DFT (r2SCAN) predicts that CoAsS (cobalt sulfarsenide) (P2/m, No. 10) has a DOS near EF (about ±0.2 eV) of 0.461 states/eV per atom and a relative total energy (Pca21 phase taken as zero) of 138.5 meV per atom.
DFT (r2SCAN) gives La4In5S13 (Pbam) an average volume per atom of 23.8 A^3/atom. As measured, it has a volume of 23.38 Å³/atom (diffraction).
PBE0 gives Ag2PbSiO4 (I-4, No. 82) a computed band-gap energy of 3.39 eV.
DFT (PBEsol) predicts that LaYIr2Zn (Pmmn, No. 59) (under 3 GPa pressure) has a DOS near EF (about ±0.4 eV) of 0.576 states/eV per atom.
DFT (PBEsol) gives LaB4C4 (P-6m2, No. 187) (biaxial ε∥ = +1.2%, (0001) plane) a DOS near EF (about ±0.2 eV) of 0.428 states/eV per atom, a ΔE vs. the undeformed cell of 5.908 meV per atom and a mean in-plane stress (negative in compression) of 6.220 GPa.
HSE12s+SOC gives RuPd3Ir2Si3 (Cm, No. 8) a computed band-gap energy of 0.00 eV.
DFT-LDA gives Y2AuAg3 (P4mm) a computed band-gap energy of 0.00 eV.
DFT (r2SCAN) gives In3Ga4NAs6 (Cm, No. 8) a heat of formation of -0.34 eV per atom.
DFT-LDA predicts that ordered Ga0.8Al0.2Sb (Cm, No. 8) (biaxial ε∥ = +0.8%, (11-20) plane) has an average volume per atom of 28.2 A^3/atom.
B3PW91 gives Ni2In-type calcium hydride (relaxed from Cmcm) an optical absorption threshold at 10 per micron of 3.944 eV, a spectral reflectance at 589 nm of 13.13 %, a RI at 589 nm of 2.136, an Im(ñ) at 589 nm of 0.000, a RI at 193 nm of 2.628 and an Im(ñ) at 193 nm of 1.800.
DFT (PBEsol) gives Pt2Al3 (P63/mmc) (at 9 GPa) an average volume per atom of 16.0 A^3/atom.
DFT (r2SCAN) gives Y2Ni2CGe2 (C2/m, No. 12) a d_min(Ge–first shell) of 2.341 Å and a maximum first-shell bond length around germanium of 2.431 Å.
DFT (PBEsol) gives Cs2Na2HfSe4 (C222, No. 21) an average volume per atom of 36.1 A^3/atom.
MS1 predicts that LaMn2SiN (Cmcm, No. 63) has a net magnetization of 0.00 Bohr magnetons per atom.
DFT (r2SCAN) gives Sr2GeO4 (strontium orthogermanate) (Fddd, No. 70) (-0.8% axial strain in the [100] direction) a maximum first-shell bond length around oxygen of 1.770 Å and an average transverse strain of 0.219 %.
DFT (PBEsol) gives AgAlSiTe4 (I-4, No. 82) (+0.8% axial strain in the [001] direction) a computed band-gap energy of 0.86 eV.
DFT (r2SCAN) gives ordered In0.125Ga0.375Al0.5N (P3m1, No. 156) (under 3 GPa pressure) a hole effective mass mh* harmonically averaged over directions of 0.822 m0.
RPA@r2SCAN gives SrAuBi (P-6m2, No. 187) a heat of formation of -0.73 eV per atom.
DFT (r2SCAN) predicts that Ni6In2BiSb (P-6m2) has a lattice constant a of 4.205 Å, a c of 10.34 Å, a crystallographic density Dx of 9.575 g/cm3 and an average nearest-neighbor distance of 2.506 Å.
DFT (PBEsol) gives ordered In0.25Ga0.75As0.75Sb0.25 (P3m1, No. 156) an average volume per atom of 25.6 A^3/atom.
hybrid DFT (HSE06) predicts that Sc6Ru4FeCo (P4/mmm, No. 123) (+2% axial strain in the [100] direction) (remark: doubtful) has a ΔE vs. the undeformed cell of 3.405 meV per atom and a longitudinal stress in uniaxial tension (+) or compression (−) of 3.455 GPa.
hybrid DFT (HSE06) gives MnFe3 (Pmma, No. 51) (+3% axial strain in the [100] direction) a net magnetization of 2.94 Bohr magnetons per atom.
DFT (r2SCAN) predicts that Mn5NiCo6 (Cmmm) has an average volume per atom of 11.7 A^3/atom.
DFT (r2SCAN) predicts that MoIr (Pmma, No. 51) (in the NbIr lattice) (remark: doubtful: two programs disagree under PBEsol) has a RI at 589 nm of 4.622, an Im(ñ) at 589 nm of 4.541 and an Im(ñ) at 193 nm of 2.547.
rMS-RPBEl predicts that CaPdP (P63/mmc, No. 194) has an average volume per atom of 20.5 A^3/atom.
DFT (PBEsol) predicts that CdSbAs (P3m1, No. 156) has a C33 of 77.88 GPa, a C44 of 32.55 GPa, a Poisson's ratio (Hill) of 0.311, an isotropic aggregate VP of 3.483 km/s, a transverse elastic wave velocity in the polycrystal of 1.824 km/s and an elastic-constant Debye temperature TD of 210.3 K.
DFT (r2SCAN) gives In2CaGe (Fm-3m, No. 225) (in the Li2CaGe lattice) a DOS near EF (about ±0.2 eV) of 0.377 states/eV per atom, a ⟨vF⟩ of 10.07 10⁵ m/s, a C11 of 113.2 GPa, a C12 of 183.5 GPa and a C44 of 55.27 GPa.
DFT-LDA gives W2FeB2 (P4/mbm) (+0.5% uniaxial strain along [001]) an average volume per atom of 10.1 A^3/atom.
PET-OMAD-S (machine-learned potential) predicts that Sb2O2Se (Immm, No. 71) (under 1.5 GPa pressure) has an average volume per atom of 20.0 A^3/atom.
DFT (r2SCAN) predicts that Au2CuSn (Fm-3m, No. 225) (remark: without LO-TO splitting) has a highest phonon wavenumber at q = 0 (without LO–TO splitting) of 119 1/cm.
DD-r2SCANH predicts that SrPbZn2O2S2 (P3m1, No. 156) has a computed smallest direct gap of 3.825 eV and a median ħω of optical transitions of 7.509 eV.
PET-OMat-S (machine-learned potential) predicts that Sr2FeMoSe6 (Fm-3m, No. 225) has an average volume per atom of 24.7 A^3/atom.